Computed values

[MACE-MPA-0 (machine-learned potential)] Co3NiCu4 in C2, +0.5% biaxial strain in the (100) plane: volume = 11.5 A^3/atom
[r²SCAN] In6TeSSe4, 2D sheet: unit-cell edge length a = 4.065 Å, lattice parameter b = 21.04 Å, average nearest-neighbour interatomic distance = 2.639 Å, thickness between the outermost atoms = 5.612 Å, shortest S–neighbor distance in the first coordination shell = 2.534 Å, maximum distance from S to its first-shell neighbors = 2.554 Å
[PBE+D3(BJ)] ReMo2NbS8 in Imm2, biaxially strained by -1.5% in the (010) plane: volume = 17.0 A^3/atom
[HSE06@PBE] SnMgO2 in P4mm, under 2 GPa: calculated direct band gap = 2.543 eV
[PBEsol] AgRu in Cmmm: DOS within ~0.2 eV of EF = 1.302 states/eV per atom, mean magnitude of the group velocity on the Fermi surface = 3.725 10⁵ m/s, near-EF spin polarization = 3.09 %, maximum site-projected spin moment = 0.482 μ_B
[PBE] copper indium diselenide (CuInSe2) in Pmn21: volume = 25.6 A^3/atom [observed: CuInSe2 (I-42d): volume = 24.26 Å³/atom (diffraction)]
[LDA] perovskite-type InSc3B, under 12 GPa: volume = 17.3 A^3/atom [observed: InSc3B (Pm-3m) at ambient pressure: volume = 18.96 Å³/atom (diffraction)]
[RPBE] ZnSnTe2 in R-3m, under 1 GPa: DOS within ~0.2 eV of EF = 0.250 states/eV per atom, mean magnitude of the group velocity on the Fermi surface = 6.477 10⁵ m/s